Measurements on unstrained ZnTe (P63mc) find a volume of 27.59 Å³/atom (diffraction). We ran PET-OMat-S (machine-learned potential) on wurtzite ZnTe (P6₃mc) (-1.2% (0001) biaxial strain) and found that its volume is 29.0 Å³/atom.
When unstrained CaO (Fm-3m) is measured, the volume is 13.92 Å³/atom (298 K, diffraction). When CaO (P63/mmc) (-0.75% biaxial strain in the (0001) plane) is calculated with GGA-PBEsol, the volume is 13.3 Å³/atom.
When RuW₄Ta₃ (Pmm2) is calculated with OFR2, the volume is 16.4 Å³/atom.
We ran revTPSS on HfNbSi (Ima2) and found that its volume is 17.0 Å³/atom.
Experimentally, unstrained Bi2S3 (Pnma) has a volume of 25.11 Å³/atom (diffraction). When Bi₂S₃ (R3̄c) (uniaxial strain ε = -0.8% along [0001]) is calculated with rSCAN, the volume is 27.7 Å³/atom.
We ran rVV10 on BiIn₂SbS₂ (Cm) and found that its volume is 30.5 Å³/atom.
We ran r2SCAN+rVV10 on Nb₄S₃Se₂Te₃ (P3m1) and found that its volume is 23.1 Å³/atom.
We ran HSE06 hybrid DFT on Ga₂Zn₂Y (I4/mmm) and found that its volume is 18.3 Å³/atom.
When unstrained Sn4Au (Aea2) is measured, the volume is 24.84 Å³/atom (diffraction). We ran PET-OMAD-S (machine-learned potential) on eta-Sn₄Au (Ccce) (uniaxial strain ε = +0.8% along [100]) and found that its volume is 24.9 Å³/atom.
When TaNiB (Cmcm) is calculated with optB88-vdW, the volume is 11.2 Å³/atom.
When Sn₂GeSe₆ (R3̄) is calculated with DFT-LDA, the volume is 23.6 Å³/atom.
As measured, GeTe (Fm-3m) has a volume of 26.81 Å³/atom (diffraction). When α-GeTe is calculated with GGA-PBEsol, the volume is 26.2 Å³/atom.
We ran GGA-PBEsol on PbRaLi₂Se₄ (I4̄2m) and found that its volume is 27.8 Å³/atom.
When PbBa₄O₅ (I4) (+2% (001) biaxial strain) is calculated with GGA-PBEsol, the volume is 20.6 Å³/atom.
When ZnHg₂CdTe₄ (P4̄m2) is calculated with Stillinger-Weber (force field), the volume is 32.3 Å³/atom.
We ran r2SCAN meta-GGA on SnZrBa₂O₆ (I4/m) and found that its volume is 14.5 Å³/atom.
Experiment gives unstrained CdP2 (Pna21) a volume of 23.07 Å³/atom (diffraction). When orthorhombic CdP₂ (-1.2% (001) biaxial strain) is calculated with HSE06 hybrid DFT, the volume is 23.2 Å³/atom.
We ran MACE-MPA-0+D3(BJ) (machine-learned potential) on ordered MgBr₀.₅I₁.₅ (Pm) (uniaxial strain ε = -3% along [010]) and found that its volume is 32.1 Å³/atom.
We ran vdW-DF-cx on CuZnHf₄ (P4/mmm) and found that its volume is 18.6 Å³/atom.
We ran r2SCAN meta-GGA on Bi₂CaSrO₆ (R3) (-0.75% (101̄0) biaxial strain) and found that its volume is 15.1 Å³/atom.
When unstrained GaAgSe2 (I-42d) is measured, the volume is 24.42 Å³/atom (diffraction). We ran LAK on GaAgSe₂ (P4̄m2) (uniaxial strain ε = +1.6% along [110]) and found that its volume is 26.3 Å³/atom.
When Zr3Ti3Ge2As (P-62m) (+1% biaxial strain in the (0001) plane) is calculated with GGA-PBEsol, the volume is 17.7 Å³/atom.
When Zr₂Sb₂S (I4/mmm) is calculated with r2SCAN meta-GGA, the volume is 37.8 Å³/atom.
We ran GGA-PBEsol on InZnY₂ (Amm2) and found that its volume is 24.6 Å³/atom.
Measurements on Li2GeF6 (P321) find a volume of 10.48 Å³/atom (diffraction). When Li2GeF6 (P-31m) is calculated with TM, the volume is 9.5 Å³/atom.
We ran GGA-PBEsol on Ru₂VTi (P4/mmm) and found that its volume is 13.6 Å³/atom.
We ran TM on BiTaK₂O₆ (Fm3̄m) and found that its volume is 13.7 Å³/atom.
When IrSbTe (P213) is calculated with GGA-PBEsol, the volume is 21.9 Å³/atom.
When GaIn₂BP₄ (Pmm2) is calculated with r2SCAN meta-GGA, the volume is 20.4 Å³/atom.
When Sr4MgS5 (I4/mmm) is calculated with GGA-PBEsol, the volume is 25.0 Å³/atom.
We ran BLYP on Zr3Ir2PdAl3 (P-62m) and found that its volume is 18.3 Å³/atom.
Experimentally, AlN (P63mc) at ambient pressure has a volume of 10.43 Å³/atom (diffraction). When zinc-blende AlN (at a pressure of 1.5 GPa) is calculated with GGA-PBEsol, the volume is 10.4 Å³/atom.